DFT results

[PBEsol] AgBiBr6CsK (space group F-43m), +2.25% biaxial strain in the (110) plane, other dimensions held (remark: doubtful): electron effective mass = 0.28 m_e
[PBEsol] ordered Cd0.5Mg0.5Te (space group P3m1): electron effective mass = 0.11 m_e
[PBE] Br6PbRb2Sr (space group P2_1/c), -3.6% uniaxial strain along [100], other dimensions held: electron effective mass = 0.39 m_e
[RPBE] ordered Si0.5Ge0.5O2 (space group P2_1): electron effective mass = 0.57 m_e
[PBE+D3(BJ)] Cs2RbInF6 (space group Fm-3m): electron effective mass = 0.51 m_e
[PBE] GeO6Si2 (space group C222): electron effective mass = 0.55 m_e
[r²SCAN] TlSe-type InKS2 (space group I4/mcm): electron effective mass = 0.31 m_e
[PBEsol+D3(BJ)] GeN4Si2 (space group Cc), +2% biaxial strain in the (001) plane, other dimensions held: electron effective mass = 0.40 m_e
[PBE] CdMnTi2O6 (space group R3): electron effective mass = 2.19 m_e
[PBEsol] orthorhombic zinc silicon nitride: electron effective mass = 0.33 m_e
[r²SCAN] ordered Mg0.5Zn0.5O (space group C2/m), +3% biaxial strain in the (001) plane: electron effective mass = 0.28 m_e
[r²SCAN+D3(BJ)] AsI3 (space group R-3), +1.6% uniaxial strain along [1-100], other dimensions held: electron effective mass = 0.76 m_e
[LDA] ScAlO3 (scandium orthoaluminate) (space group R3c) (remark: doubtful): electron effective mass = 2.73 m_e
[LDA] AlGe2O6Ta (space group Fm-3m): electron effective mass = 0.27 m_e
[PBE] SrCaSn2O6 (space group P4/mmm): electron effective mass = 0.20 m_e
[PBE] RbBF4 (space group Cmcm): electron effective mass = 0.63 m_e
[rev-vdW-DF2] Hf2S3Se3Zr (space group P3m1), +0.75% biaxial strain in the (0001) plane (remark: doubtful: the gap is so narrow that the bands may be inverted): electron effective mass = 0.46 m_e
[LDA (VWN)] cubic caesium lead bromide: electron effective mass = 0.20 m_e
[LDA] YCl3 (space group R-3), at 1 GPa: electron effective mass = 1.35 m_e
[PBE] AlTaO4 (aluminum orthotantalate) (space group C2/m), -1.5% biaxial strain in the (001) plane (remark: doubtful): electron effective mass = 1.22 m_e
[LDA] ordered HfS1.75Se0.25 (space group P3m1): electron effective mass = 0.49 m_e
[PBE+D3(BJ)] ordered InSe0.75S0.25 (space group P3m1): electron effective mass = 0.08 m_e
[PBEsol] SrSc2HfO6 (space group Imm2), +0.75% biaxial strain in the (001) plane: electron effective mass = 1.34 m_e
[PBEsol] TiSiO4 (titanium orthosilicate) (space group P2), -1.5% biaxial strain in the (001) plane, other dimensions held (remark: doubtful): electron effective mass = 5.31 m_e
[PBE] AgClSeSr (space group P4/nmm): electron effective mass = 0.22 m_e
[PBE] rock-salt GaN (space group Fm-3m): electron effective mass = 0.22 m_e [measured: GaN (wurtzite, P63mc): electron mass 0.23 m_e (infrared spectroscopy)]
[PBE] GaB2N2P (space group P3m1), on the lattice of AlB2N2P (remark: doubtful): electron effective mass = 0.43 m_e
[LDA] ordered MoS0.75SeTe0.25 (space group P3m1): electron effective mass = 0.58 m_e
[PBEsol] AgH8Li2N4Na (space group C2), +3.6% uniaxial strain along [001]: electron effective mass = 0.56 m_e
[PBEsol] PbSTeZn (space group R3m): electron effective mass = 0.42 m_e
[rev-vdW-DF2] Ge2SbScTe5 (space group P3m1) (remark: doubtful): electron effective mass = 0.26 m_e
[LDA] CaCl4Pb (space group P4/nmm): electron effective mass = 0.63 m_e